## Cs3TiF7 (P4/mbm)
GGA-PBE results
remark: doubtful
average electron effective mass: 9.03 m_e

## trigonal SnGe3Si8 (P3m1)
GFN1-xTB (tight binding) results
remark: without LO-TO splitting
top zone-centre optical mode: 451 cm⁻¹

## tetragonal scandium niobate (P-4m2), under 5 GPa pressure
GGA-PBE results
atomic volume: 10 Å³/atom

## rhombohedral InGaS2 (R3m)
optB88-vdW results
average electron effective mass: 0.13 m_e

## Pt6PdSi2 (P-62m)
optB88-vdW results
density of electronic states g(E) within roughly 0.2 eV on either side of the Fermi level: 0.715 states/eV per atom

## CdI2-type tin diselenide, +2% (0001) biaxial strain
PBEsol+D3(BJ) results
remark: without LO-TO splitting
top zone-centre optical mode: 229 cm⁻¹

## LiSbOTe (R3m)
GGA-PBEsol results
ρ_calc: 5.936 g/cm³
mean nearest-neighbour (NN) spacing: 2.556 Å
cell parameter a: 3.767 Å
unit-cell parameter c: 18.60 Å
average of the 6 shortest interatomic distances from the Te site: 2.963 Å

## trigonal W2S3Se (P3m1)
LAK results
calculated energy band gap: 1.0 eV

## tetragonal antimony tetroxide (P4_2/mnm)
SevenNet-0 (machine-learned potential) results
energy per atom referenced to the C2/c structure: 148.2 meV atom⁻¹

## GeSc2SeTe3, sheet
AM05 results
calculated energy band gap: 0.0 eV

## cubic hafnium oxysulfide (P2_13), +0.75% (001) biaxial strain
PBE0@PBE results
calculated smallest direct gap: 5.574 eV

## monoclinic sodium carbonate (C2/m)
GGA-PBE results
atomic volume: 12 Å³/atom
experimental value: volume 11.52 Å³/atom (diffraction)

## tetragonal GeSiO4 (I-4)
rigid-ion Morse (force field) results
remark: doubtful
atomic volume: 19 Å³/atom

## β-tin nitride (P6_3/m)
GGA-PBE results
remark: doubtful
elastic constant C44: 36.45 GPa
polycrystalline Poisson's ratio ν (Hill average): 0.339
hardness (Vickers, empirical estimate): 5.597 GPa
speed of sound (longitudinal, polycrystalline): 5.199 km s⁻¹
transverse acoustic velocity vT in polycrystalline form: 2.569 km s⁻¹
θD from the mean sound velocity: 331.3 K
experimental value: Sn3N4 (γ, spinel, Fd-3m): Vickers hardness 11 GPa

## monoclinic HfZrGe2O8 (P2)
r2SCAN meta-GGA results
remark: doubtful
orientationally averaged effective hole mass (harmonic average): 2.529 m_e

## tetragonal Cr3MnGaSn (P4mm)
r2SCAN meta-GGA results
atomic volume: 13 Å³/atom

## trigonal Pb3SSeTe (P3m1)
DFT-LDA results
G_Hill: 32.29 GPa
Young's modulus (Voigt–Reuss–Hill average): 81.97 GPa
elastic constant C11: 101.1 GPa
elastic constant C12: 30.70 GPa
elastic constant C13: 46.72 GPa

## monoclinic MgHgZnTe3 (Cm)
PBEsol+D3 results
calculated energy band gap: 0.8 eV

## monoclinic Pb5CdTe6 (C2/m), under uniaxial strain of +4.5% in the [010] direction
HSEsol results
calculated energy band gap: 0.9 eV

## Sn2SSe, freestanding sheet, fixed Ge2SSe cell
GGA-PBEsol results
mean nearest-neighbour (NN) spacing: 2.652 Å
thickness between the outermost atoms: 3.308 Å
mean distance between the Sn site and its first-shell neighbors: 2.775 Å

## anatase hafnium oxide
r2SCAN meta-GGA results
average electron effective mass: 0.63 m_e

## trigonal TiSi2C2Sn (P3m1)
GGA-PBEsol results
atomic volume: 14 Å³/atom

## Al2NP (P3m1), -2.4% uniaxial strain along [1-100]
GGA-PBE results
cell parameter a: 3.432 Å
unit-cell parameter c: 5.822 Å
ρ_calc: 2.724 g/cm³
mean nearest-neighbour (NN) spacing: 2.025 Å
shortest P nearest-neighbour distance: 2.255 Å
longest P–X distance (X = first-shell neighbor): 2.375 Å

## tetragonal Hf2ZrCN2 (I4/mmm)
GGA-PBEsol results
heat of formation: -1.7 eV per atom

## monoclinic Mn2As3O10 (P2_1/m)
PBE+U results
maximum spin magnetic moment on a single atom: 4.340 μB

## hexagonal lanthanum oxysulfide (P-3m1), -1.2% (10-10) biaxial strain
HSE06@PBE results
calculated energy band gap: 4.4 eV

## trigonal BeCdNI (P3m1), under 5 GPa pressure
GW (G₀W₀@PBEsol) results
calculated smallest direct gap: 1.547 eV

## orthorhombic Co3NiSi8 (Cmmm), +1.6% (001) biaxial strain
LAK results
density of electronic states g(E) within roughly 0.4 eV on either side of the Fermi level: 0.248 states/eV per atom

## orthorhombic AgCd2AlS4 (Pmn2_1), +3% (001) biaxial strain
PBE+D3 results
calculated energy band gap: 1.5 eV

## Cr5B2Si (I4/mcm)
MS2 results
remark: doubtful: it includes the strain energy of another functional's geometry
heat of formation: -0.2 eV per atom

## HfCl4 (P2/c)
PBE0@PBE results
calculated smallest direct gap: 6.247 eV

## HfSTe, sheet, +1.2% biaxial strain in its plane
GGA-PBEsol results
density of electronic states g(E) within roughly 0.2 eV on either side of the Fermi level: 0.198 states/eV per atom
energy relative to the unstrained structure: 1.979 meV atom⁻¹
average in-plane stress σ2D (+ tensile, − compressive): 0.847 N/m